Simulation summary

CdTlRbSe2 (space group C2/m, #12) by HLE16 => theoretical maximum gap around the Fermi energy 2.608 eV, theoretical energy separation between the highest filled and lowest empty states 2.608 eV
scheelite-type lutetium vanadate, Ag incorporated on the Lu sublattice, 1 in 8 by hybrid DFT (HSE06) => theoretical maximum gap around the Fermi energy 2.359 eV, theoretical energy separation between the highest filled and lowest empty states 1.582 eV [expt.: undoped LuVO4 (I41/amd): band gap = 3.76 eV (optical absorption)]
BeSb2 (space group C2/c, #15), As incorporated on the Sb sublattice (site 2 of 5), 1 in 32 by r2SCAN0 => theoretical maximum gap around the Fermi energy 1.399 eV, theoretical energy separation between the highest filled and lowest empty states 1.399 eV
ordered Cd0.75Zn0.25S0.5Se0.5 (space group Amm2, #38) by sX-LDA => theoretical maximum gap around the Fermi energy 0.764 eV, theoretical energy separation between the highest filled and lowest empty states 0.764 eV
AlGa4InP6 (space group C2, #5) by DFT (PBEsol) => theoretical maximum gap around the Fermi energy 1.449 eV, theoretical energy separation between the highest filled and lowest empty states 1.449 eV
strontium tin oxide (space group C222_1, #20) by TASK => theoretical maximum gap around the Fermi energy 3.736 eV, theoretical energy separation between the highest filled and lowest empty states 3.736 eV [expt.: SrSnO3 (Pnma): band gap = 4.0 eV (approximate value)]
Rb4RhO5 (space group I4), Cl substituting for O (site 1 of 2), 1 in 15 by DD-r2SCANH (remark: doubtful) => theoretical maximum gap around the Fermi energy 1.329 eV
BiGaPt2Zr2 (space group I-42d, #122), Ge incorporated on the Ga sublattice, 1 in 4 by DFT (r2SCAN) => theoretical maximum gap around the Fermi energy 1.061 eV, theoretical energy separation between the highest filled and lowest empty states 0.000 eV
selenium disulphide (space group P1, #1), Te incorporated on the Se sublattice (site 1 of 2), 1 in 12 by r2SCAN0 => theoretical maximum gap around the Fermi energy 2.984 eV, theoretical energy separation between the highest filled and lowest empty states 2.984 eV
ilmenite-type ZnSiO3 (space group R-3) by r2SCAN+D3(BJ)-ATM => theoretical maximum gap around the Fermi energy 4.794 eV, theoretical energy separation between the highest filled and lowest empty states 4.794 eV
AlGa5Sb6 (space group Pmm2, #25), Pb incorporated on the Al sublattice, 1 in 4 by DFT (r2SCAN) => theoretical maximum gap around the Fermi energy 0.316 eV, theoretical energy separation between the highest filled and lowest empty states 0.000 eV
Zn4P6N12Se (space group I-43m, #217), O incorporated on the N sublattice, 1 in 24 by hybrid DFT (HSE06) => theoretical maximum gap around the Fermi energy 5.396 eV, theoretical energy separation between the highest filled and lowest empty states 0.000 eV